Computed values

compound  space group  system  functional  remark  result  expt.
Al2GaIn3Sb6  P3m1  -0.5% biaxial strain in the (11-20) plane  PBEsol  -  lattice constant a 4.457 Å; lattice constant c 21.78 Å; density 5.288 g/cm³; mean distance to the nearest neighbour 2.698 Å; shortest distance from Al to its first shell of neighbours 2.647 Å; longest distance from Al to its first shell of neighbours 2.707 Å  -
PtWS4  P2/m  at 1 GPa  r2SCAN+rVV10  -  density of states within about 0.2 eV of the Fermi level 0.427 states/eV per atom  -
SnSiO4  Cmmm  +2.4% biaxial strain in the (001) plane, other dimensions held  PBEsol  -  mean distance to the nearest neighbour 1.875 Å; shortest distance from O to its first shell of neighbours 1.821 Å; longest distance from O to its first shell of neighbours 2.316 Å  -
SnSi3CGe3  Amm2  -1% uniaxial strain along [010]  PW91+SOC  -  density of states within about 0.2 eV of the Fermi level 0.240 states/eV per atom  -
Al2W3Nb3  Pmm2  -  rSCAN  -  density of states within about 0.2 eV of the Fermi level 0.858 states/eV per atom  -
TaLaO4  P-4m2  -  PBE  -  volume 12.8 Å³ per atom  TaLaO4 (Cmc21): volume = 13.72 Å³/atom (diffraction)
AgMo5  P2/m  -  EAM (force field)  -  shear modulus (Hill average) 99.10 GPa; Young's modulus (Hill average) 256.1 GPa  -
SnHfSe4  -  sheet  PBE  -  mean distance to the nearest neighbour 2.706 Å; height between the outermost atoms 3.185 Å; lattice constant a 3.779 Å; lattice constant b 6.735 Å; mean distance from the Se site to its 3 nearest neighbours 2.725 Å  -
SrZrO2Se  P4/mmm  -  LDA  -  calculated band gap 1.82 eV  -
alpha-Si3N4  P31c  -3% biaxial strain in the (0001) plane, other dimensions held  PBE  -  hole mass (harmonic mean over directions) 1.541 m_e  -
PtIn  Pm-3m  -  r²SCAN  without LO-TO splitting  highest zone-center phonon frequency 126 cm⁻¹  -
In3NiPd  P3m1  +0.75% uniaxial strain along [11-20]  PBE  -  volume 19.8 Å³ per atom  -
Bi2LiKO6  R3  -  rSCAN  doubtful: it includes the strain energy of another functional's geometry  formation energy -1.23 eV per atom  -
ZnCdCs6Cl10  I-42m  -  PBEsol  -  formation energy -1.77 eV per atom  -
Mo3VC2  Pc  -2% biaxial strain in the (001) plane  PET-OMAD-S (machine-learned potential)  -  volume 11.5 Å³ per atom  -
Al5As4Sb  I-4m2  +1% biaxial strain in the (001) plane  GFN1-xTB (tight binding)  -  energy relative to the unstrained cell 0.981 meV/atom; mean in-plane stress, positive in tension 0.690 GPa  -
In3AlO6  R3  -1.6% biaxial strain in the (0001) plane  HSE06@PBE  -  calculated band gap 3.20 eV  -
Au2Mn  I4/mmm  -  PBE  -  lattice constant a 3.397 Å; lattice constant c 8.792 Å; density 14.69 g/cm³; mean distance to the nearest neighbour 2.785 Å  a = 3.359, c = 8.746 Å (C11b), density = 15.33 g/cm³ (body-centred tetragonal, powder, Debye-Scherrer X-ray diffraction)
WZrSiN  R3m  -  PET-OMat-S (machine-learned potential)  -  formation energy -0.44 eV per atom  -
Mo2WHfN4  C2/m  +2% biaxial strain in the (001) plane  AM05  -  density of states within about 0.2 eV of the Fermi level 0.370 states/eV per atom  -
Zr3N4  Fd-3m  -  r²SCAN  -  lowest optical phonon at the zone centre (negative if imaginary) 78.30 cm⁻¹; birefringence (extraordinary less ordinary index) 0.000  -
NbTaLi2O6  R3  -2.25% uniaxial strain along [0001], other dimensions held  PBEsol  -  mean distance to the nearest neighbour 1.926 Å; shortest distance from Nb to its first shell of neighbours 1.898 Å; longest distance from Nb to its first shell of neighbours 2.065 Å  -
calcite (CaCO3)  -  +2.25% shear strain between [1-100] and [0001]  WC  doubtful  hole mass (harmonic mean over directions) 2.323 m_e  -
Al2BiLuO6  P4/mmm  -  SCAN  -  calculated band gap 2.84 eV  -
SnVS2Se2  -  sheet, +1.5% uniaxial strain in its plane, at right angles to a shortest lattice vector  AM05  -  density of states within about 0.2 eV of the Fermi level 0.501 states/eV per atom; spin polarisation near the Fermi level 52.69 %; largest spin moment on one atom 0.918 μB  -
CuCo3  P-3m1  -1.5% biaxial strain in the (11-20) plane  PET-OMat-S (machine-learned potential)  -  energy relative to the unstrained cell 4.710 meV/atom; mean in-plane stress, positive in tension -4.524 GPa  -
sinoite (Si2N2O)  -  -2.4% biaxial strain in the (001) plane  PBEsol  -  energy relative to the unstrained cell 13.40 meV/atom; mean in-plane stress, positive in tension -6.955 GPa  -
ZrAl2ZnN4  Pm  -  PBEsol  -  mean distance from the Zr site to its 4 nearest neighbours 2.050 Å  -
α-NaOH  Cmcm  -  PBE  -  calculated band gap 2.85 eV  -
NiCo3Si4  R3  -1.5% biaxial strain in the (0001) plane  WC  -  volume 10.6 Å³ per atom  -
SnAlCu2  P-6m2  on the lattice of Au2AlSn  PBEsol  -  mean distance to the nearest neighbour 2.655 Å; mean distance from the Cu site to its 8 nearest neighbours 2.766 Å  -
FeSrNC2  P4/mmm  -  PBE  doubtful  lattice constant c 4.737 Å  -